DFT results

ScNi4Hg (F-43m) / r²SCAN / net magnetic moment 0.00 μB per atom
CsInSnCl6 (P21) / HSEsol / volume 31.0 Å³ per atom
Cs2KCuF6 (Fm-3m) / r²SCAN / bulk modulus 41 GPa
monoclinic MnV2O6 / G₀W₀@HSE06 / least direct gap within one spin by G0W0 from HSE06 2.80 eV / splitting of the conduction edge between the spins by G0W0 from HSE06 0.16 eV / band gap by G0W0 from HSE06 2.64 eV / splitting of the valence edge between the spins by G0W0 from HSE06 1.97 eV [experiment: band gap = 1.31 eV (powder, diffuse reflectance)]
In4SnTeBr4 (P-4m2) / HSEsol / calculated least direct gap 1.06 eV / density 5.49 g/cm³ / energy above competing phases 37 meV/atom
PaTe3 (P21/m) / rev-vdW-DF2 / net magnetic moment 0.00 μB per atom
EuPt2As2 (P4/nmm) / r²SCAN / density 11.75 g/cm³ / energy above competing phases 70 meV/atom / cohesive energy 4.74 eV/atom / states at Fermi level 0.73 per eV per atom
BiCuSe2 (Pnma) / r²SCAN+rVV10 (remark: the crystal is unstable) / energy to give off solid Se 0.25 eV per Se atom
NiAs-type PtSn (P63/mmc) / PBE / calculated band gap 0.00 eV [experiment: band gap = 0 eV (B8_1, a metal, no gap)]
Rb2As3 (Fmmm) / r²SCAN / volume 35.8 Å³ per atom
Ca3BiS3Br3 (R-3m) / r²SCAN+rVV10 / net magnetic moment 0.00 μB per atom
NaPtAs (P63/m) / r²SCAN / net magnetic moment 0.00 μB per atom